1. ordered MgS0.5Se0.5 (R-3m): HSE06 computed min. direct gap 3.713 eV
2. orthorhombic BaSi2 (Pnma): evGW@r²SCAN computed min. direct gap 1.656 eV [observed: BaSi2 (Pnma): smallest direct gap 1.39 eV (film, 500 nm, 295 K, direct absorption edge from photocurrent spectrum)]